Calculated properties

rSCAN predicts that Hf₆PtAl₂ [#189] has a density of states N(E) averaged over approximately E_F ± 0.2 eV of 0.747 states/eV per atom.
r²SCAN-L predicts that Zr3Ru2Pt [P4/mmm] (+2% biaxial strain in the (001) plane) has a density of states N(E) averaged over approximately E_F ± 0.2 eV of 0.807 states/eV per atom, a total energy per atom referenced to zero strain of 8.647 meV/atom and an avg. in-plane stress (+ = tension) of 3.395 GPa.
r²SCAN+SOC predicts that WAg [Pm-3m] (at 12 GPa) has a density of states N(E) averaged over approximately E_F ± 0.2 eV of 1.118 states/eV per atom and a mean Fermi velocity ⟨v_F⟩ of 3.820 10⁵ m/s.
r²SCAN gives Ta₅Nb₄ [#69] (-1.5% uniaxial strain along [010]) a density of states N(E) averaged over approximately E_F ± 0.2 eV of 1.289 states/eV per atom.
HSE06 gives vanadium [#229] (-1% biaxial strain in the (111) plane) a density of states N(E) averaged over approximately E_F ± 0.2 eV of 1.308 states/eV per atom, a mean Fermi velocity ⟨v_F⟩ of 5.215 10⁵ m/s, a total energy per atom referenced to zero strain of -1.341 meV/atom and an avg. in-plane stress (+ = tension) of 0.392 GPa.
r²SCAN+rVV10 predicts that carbon ditelluride [#64] (at 4 GPa) has a density of states N(E) averaged over approximately E_F ± 0.2 eV of 0.140 states/eV per atom.
LDA (VWN) gives CoPt3 [Pm-3m] a density of states N(E) averaged over approximately E_F ± 0.2 eV of 1.383 states/eV per atom, a mean Fermi velocity ⟨v_F⟩ of 3.376 10⁵ m/s, a spin polarization near the Fermi level of -39.66 % and a maximum atom-resolved spin moment of 1.867 μB. Measurements on it find an ordered moment of 1.64 μB (for Co, polarized neutron diffraction).
PBEsol predicts that CaZn [#63] (+2.4% shear strain between [100] and [010]) has a density of states N(E) averaged over approximately E_F ± 0.2 eV of 0.813 states/eV per atom, a total energy per atom referenced to zero strain of 0.840 meV/atom and a shear stress of 0.434 GPa.
r²SCAN gives Co₄Ni₅ [#139] a density of states N(E) averaged over approximately E_F ± 0.2 eV of 0.889 states/eV per atom, a spin polarization near the Fermi level of -69.77 % and a maximum atom-resolved spin moment of 1.904 μB.
HSE06 predicts that ZrTaAl [#194] has a density of states N(E) averaged over approximately E_F ± 0.2 eV of 0.236 states/eV per atom.
HSE06 gives C40 titanium disilicide (+1.5% uniaxial strain along [1-100], other dimensions held) a density of states N(E) averaged over approximately E_F ± 0.2 eV of 0.311 states/eV per atom, a total energy per atom referenced to zero strain of 3.184 meV/atom and a stress along the uniaxial loading direction (positive for tension) of 4.882 GPa.
PBEsol gives Fe₅Pt₂PdNi₂ [#123] a density of states N(E) averaged over approximately E_F ± 0.2 eV of 0.717 states/eV per atom, a spin polarization near the Fermi level of -48.95 % and a maximum atom-resolved spin moment of 2.766 μB.
PBEsol+SOC gives MnMo [#129] (on the lattice of MnCr) a density of states N(E) averaged over approximately E_F ± 0.2 eV of 1.245 states/eV per atom, a maximum atom-resolved spin moment of 0.765 μB and a maximum on-site orbital magnetic moment (absolute value) of 0.007 μB.
WC predicts that beta-Sn [I41/amd] (+1.2% uniaxial strain along [001]) has a density of states N(E) averaged over approximately E_F ± 0.2 eV of 0.474 states/eV per atom and a mean Fermi velocity ⟨v_F⟩ of 12.63 10⁵ m/s.
WC gives Ta₂PtNiCu₂Al₂ [#115] a density of states N(E) averaged over approximately E_F ± 0.2 eV of 0.454 states/eV per atom.
PBEsol predicts that Cu₆Sn [#166] (+1.5% biaxial strain in the (10-10) plane) has a density of states N(E) averaged over approximately E_F ± 0.2 eV of 0.297 states/eV per atom, a total energy per atom referenced to zero strain of 1.499 meV/atom and an avg. in-plane stress (+ = tension) of 0.948 GPa.